| compound | symmetry | system | functional | remark | result | lab value |
|---|---|---|---|---|---|---|
| orthorhombic Hf₄CN | Cmmm | (100) face, film 7.5 angstroms in thickness | PBEsol | - | mean distance to the nearest neighbour 2.213 Å; distance between the film's outermost nuclei 6.449 Å; shortest distance between two atoms 2.171 Å | - |
| tetragonal Ba-Al compound BaAl₄ | I4/mmm | (100) face, film 11.3 angstroms in thickness | PBE | - | density of states within about 0.2 eV of the Fermi level 0.434 states/eV per atom | - |
| TaRuNiAl | P4mm | - | PBEsol | - | elastic Debye temperature 335.2 K | - |
| CrAs | Pnma | - | PBEsol | - | density of states within about 0.2 eV of the Fermi level 0.719 states/eV per atom; spin polarisation near the Fermi level 10.59 %; largest spin moment on one atom 2.259 μB | ordered moment 1.7 μB (MnP type, for Cr, double-helical magnetic order) |
| KGdOSe | R3m | - | SevenNet-l3i5 (machine-learned potential) | - | volume 22.8 Å³ per atom | - |
| monoclinic Li₂ZrO₃ | C2/c | (010) face, film 13.6 angstroms in thickness | MACE-MPA-0+D3(BJ) (machine-learned potential) | - | surface energy 2.54 J/m² | - |
| monoclinic hafnium zirconium oxide (HfZrO₄) | C2/m | - | PBE+D3(BJ) | - | volume 14.0 Å³ per atom | - |
| pyrite PdSe₂ | - | (100) face, film 9.3 angstroms in thickness | PBEsol | - | work function 4.82 eV | PdSe2 (puckered pentagonal layered, Pbca): work function 4.88 eV (film, 20 layers, Kelvin probe force microscopy) |
| NbIrSi | Pnma | (001) surface, 10.9 Å film | LDA | doubtful: it includes the strain energy of another functional's geometry | surface energy 3.39 J/m² | - |
| cubic BaTiO3 | Pm-3m | - | PBEsol | - | mean electronic relative permittivity 6.768; long-wavelength refractive index (mean over directions) 2.602; birefringence (extraordinary less ordinary index) 0.000 | refractive index 2.42 (cubic, mean index); BaTiO3 (P4mm): electronic permittivity 5.4, size of the birefringence 0.097 (single crystal, at 450 nm) |
| Hf3C2N | - | (001) film, about 14 Å thick, with P for the outermost C | optB88-vdW | - | work function 4.59 eV | - |
| CrB-type CaSi | Cmcm | (001) face, film 5.8 angstroms in thickness | PBE | - | work function 3.48 eV | - |